{"compound": "TiIrMgAl", "space_group": "F-43m", "method": "vdW-DF-cx", "average volume per atom [A^3/atom]": 15.0}
{"compound": "AlCr", "space_group": "Pm-3m", "method": "r²SCAN", "remark": "not the ground state", "average volume per atom [A^3/atom]": 13.9}
{"compound": "Sc2RuCo3", "space_group": "R-3m", "method": "r²SCAN", "average volume per atom [A^3/atom]": 14.5}
{"compound": "LiCl", "space_group": "P63/mmc", "method": "PBEsol", "average volume per atom [A^3/atom]": 19.2, "experimental value": "LiCl (Fm-3m): volume = 17.00 Å³/atom (diffraction)"}
{"compound": "Al2InP2Sb", "space_group": "P3m1", "system": "biaxially strained by +3.6% in the (0001) plane", "method": "PET-OMAD-S (machine-learned potential)", "average volume per atom [A^3/atom]": 25.6}
{"compound": "gray elemental selenium", "system": "biaxially strained by -0.8% in the (11-20) plane", "method": "MACE-MPA-0+D3(BJ) (machine-learned potential)", "average volume per atom [A^3/atom]": 28.5, "experimental value": "unstrained Se (P3221): volume = 27.10 Å³/atom (diffraction)"}
{"compound": "V2TiS5Te", "space_group": "P3m1", "method": "r2SCAN+rVV10", "average volume per atom [A^3/atom]": 19.5}
{"compound": "GaPt2SrTi", "space_group": "I-4m2", "system": "biaxially strained by -0.5% in the (001) plane", "method": "r2SCAN-L", "average volume per atom [A^3/atom]": 20.3}
{"compound": "MgMn2O3", "space_group": "C2/m", "method": "rigid-ion Morse (force field)", "remark": "doubtful", "average volume per atom [A^3/atom]": 10.5}
{"compound": "AsBaO6SrY", "space_group": "F-43m", "method": "PBEsol", "average volume per atom [A^3/atom]": 13.2}
{"compound": "ferroelectric LN", "method": "AM05", "average volume per atom [A^3/atom]": 10.6, "experimental value": "volume = 10.62 Å³/atom (293 K, diffraction)"}
{"compound": "Lu3N2", "space_group": "R-3m", "method": "PET-OMat-S (machine-learned potential)", "average volume per atom [A^3/atom]": 16.8}